Task: estimate the LDA result for Cu3As [I-43d] (-2.25% uniaxial strain along [001]).
Answer: volume 13 Å³/atom
Measurements on unstrained Cu3As (I-43d) find a volume of 13.91 Å³/atom (diffraction).

Task: estimate the LDA result for cubic perovskite lead metastannate.
Answer: volume 13 Å³/atom
When PbSnO3 (Fd-3m) is measured, the volume is 15.39 Å³/atom (diffraction).

Q: What does PET-OMat-S (machine-learned potential) give for rhombohedral ZrHf4N5 [R-3m] (at 3 gigapascals)?
A: The volume is 12 Å³/atom.

Task: estimate the PBE+D3(BJ) result for hexagonal MoTaS4 [P-6m2] (at 3 gigapascals).
Answer: volume 17 Å³/atom

Task: estimate the GGA-PBEsol result for rock-salt SiC [Fm-3m] (+3% biaxial strain in the (001) plane).
Answer: volume 9 Å³/atom
In the lab, unstrained SiC (R3m) shows a volume of 10.33 Å³/atom (diffraction).

Task: estimate the GGA-PBE result for trigonal ditantalum silicide [P-3m1].
Answer: volume 18 Å³/atom

Q: What does GGA-PBEsol give for ScZnAlO4 [R3m]?
A: The volume is 11 Å³/atom.

Task: estimate the PET-MAD-S 1.6 (machine-learned potential) result for CsKY2Cd2N4 [I-42m] (-1.6% biaxial strain in the (001) plane).
Answer: volume 23 Å³/atom

Q: What does MACE-MPA-0 (machine-learned potential) give for trigonal BaMn2SbBi [P3m1]?
A: The volume is 31 Å³/atom.

Task: estimate the GGA-PBE result for orthorhombic GeSiO4 [Cmmm] (ε_[010] = +1%, uniaxial).
Answer: volume 9 Å³/atom

Q: What does GFN1-xTB (tight binding) give for zinc-blende aluminum monophosphide [F-43m]?
A: The volume is 21 Å³/atom.

Task: estimate the revTPSS result for Sc3In2N5 [I4/mmm].
Answer: volume 12 Å³/atom

Q: What does rev-vdW-DF2 give for Nb2S3Se [P3m1]?
A: The volume is 20 Å³/atom.

Q: What does revPBE+D3(BJ) give for tetragonal CaNa2OF2 [P4/mmm] (ε_[001] = -0.5%, uniaxial)?
A: The volume is 17 Å³/atom.

Task: estimate the rev-vdW-DF2 result for tetragonal CdSnCaO3 [P4mm].
Answer: volume 16 Å³/atom

Q: What does GGA-PBE give for cubic YAg2 [Fd-3m]?
A: The volume is 22 Å³/atom.

Task: estimate the GFN1-xTB (tight binding) result for rhombohedral Al4NAs3 [R3m].
Answer: volume 19 Å³/atom

Q: What does GGA-PBE give for Hg2TiO4 [I4/mmm]?
A: The volume is 13 Å³/atom.

Task: estimate the r²SCAN result for tetragonal Pt6FeMn [P4/mmm] (ε_[110] = +1%, uniaxial).
Answer: volume 15 Å³/atom

Q: What does PET-OMat-S (machine-learned potential) give for hexagonal Ni10ZrSr [P6/mmm]?
A: The volume is 13 Å³/atom.

Q: What does PET-OMat-S+D3(BJ) (machine-learned potential) give for rhombohedral Al4GaPAs4 [R3m] ((0001) biaxial strain, ε = +1%)?
A: The volume is 23 Å³/atom.

Task: estimate the GGA-PBEsol result for MoN [P63/mmc].
Answer: volume 10 Å³/atom
As measured, MoN (P63mc) has a volume of 10.01 Å³/atom (diffraction).

Task: estimate the MACE-MPA-0 (machine-learned potential) result for tetragonal SnZrSrCaO6 [P4/mmm].
Answer: volume 14 Å³/atom

Task: estimate the GGA-PBE result for trigonal strontium zincate [P3m1] (at 0.5 gigapascals).
Answer: volume 17 Å³/atom
In experiments on SrZnO2 (Pnma) at ambient pressure, the volume is 13.90 Å³/atom (diffraction).

Task: estimate the SevenNet-l3i5 (machine-learned potential) result for orthorhombic manganese disulphide [Pnnm].
Answer: volume 14 Å³/atom
In experiments on MnS2 (Pa-3), the volume is 18.76 Å³/atom (diffraction).

Q: What does GGA-PBEsol give for LiVF4 [I41md] (+1.2% biaxial strain in the (100) plane)?
A: The volume is 11 Å³/atom.

Q: What does r²SCAN give for Pb2FeNbO6 [P4/mmm]?
A: The volume is 13 Å³/atom.

Q: What does LDA give for rhombohedral HgCdAsI [R3m]?
A: The volume is 32 Å³/atom.

Q: What does MACE-MPA-0 (machine-learned potential) give for rhombohedral Sn2GeSiO6 [R3]?
A: The volume is 15 Å³/atom.

Task: estimate the PET-MAD-S 1.6 (machine-learned potential) result for Na3Ag2F5 [Immm] (-1% uniaxial strain along [001]).
Answer: volume 13 Å³/atom

Q: What does PET-MAD-S 1.6 (machine-learned potential) give for tetragonal GST-124 [I-4m2]?
A: The volume is 32 Å³/atom.

Q: What does GGA-PBEsol give for rhombohedral indium monophosphide [R-3m]?
A: The volume is 25 Å³/atom.
As measured, InP (F-43m) has a volume of 25.41 Å³/atom (diffraction).